Compound; Space group; Case; expt.; Theory; Remark; Result
Mg5S2Se3; I-4m2; -; -; PBE; without LO-TO splitting; highest zone-center phonon 370 cm-1
IrAgGa6; P-6m2; external pressure of 2 GPa; -; optB88-vdW; -; computed band gap 0.0 eV
carbon dioxide; P6222; external pressure of 6 GPa; CO2 (Pa-3) at ambient pressure: volume 14.82 Å³/atom (150 K, diffraction); PBE; -; volume 8 Å³/atom
L1₂-ordered Pt3Ag; -; ε_biax = +0.5% in the (110) plane; -; PET-OMat-S (machine-learned potential); -; lowest optical phonon at the zone centre (negative if imaginary) 108.2 cm⁻¹
CsNiF4; P4/n; -; -; PBE+U; -; volume 16 Å³/atom
Fe2PtMn9; P4/mmm; -; -; PBE; -; density of states within about 0.4 eV of the Fermi level 1.409 states/eV per atom
IrAl3; R-3m; -0.8% uniaxial strain along [1-100]; -; PBEsol; -; "density of states within about 0.2 eV of the Fermi level 0.391 states/eV per atom; energy relative to the unstrained cell 0.580 meV/atom; uniaxial stress, positive in tension -1.503 GPa"
VMnFe4; P63mc; -; -; PBEsol; doubtful; volume 11 Å³/atom
Ta2AsP; Imm2; -; -; PBE; -; lowest optical phonon at the zone centre (negative if imaginary) 126.6 cm⁻¹
KSbS2; R-3m; -; -; PET-MAD-S 1.6+D3(BJ) (machine-learned potential); without LO-TO splitting; highest zone-center phonon 248 cm-1
Al2B2N3P; P3m1; -; -; r²SCAN+D3(BJ); -; computed band gap 0.0 eV
CdZnSSe; P3m1; ε_biax = +2% in the (0001) plane; -; PBE; -; "energy relative to the unstrained cell 5.410 meV/atom; mean in-plane stress, positive in tension 1.878 GPa"
CdZnS2; P3m1; ε_biax = -2% in the (11-20) plane; -; PBE+U; -; computed smallest direct gap 1.518 eV
Mg7ZnO8; P2/m; -; -; mBJ; -; hole mass (harmonic mean over directions) 2.671 m_e
CuPt-ordered InGaP2; -; -; band gap 1.85 eV (CuPt-ordered, 298 K, ordered alloy, smallest gap observed); PBE; -; computed smallest direct gap 0.516 eV
B2 MnZn; Pm-3m; -1.6% biaxial strain in the (001) plane; unstrained MnZn (Pm-3m): volume 14.47 Å³/atom (diffraction); r²SCAN; -; volume 14 Å³/atom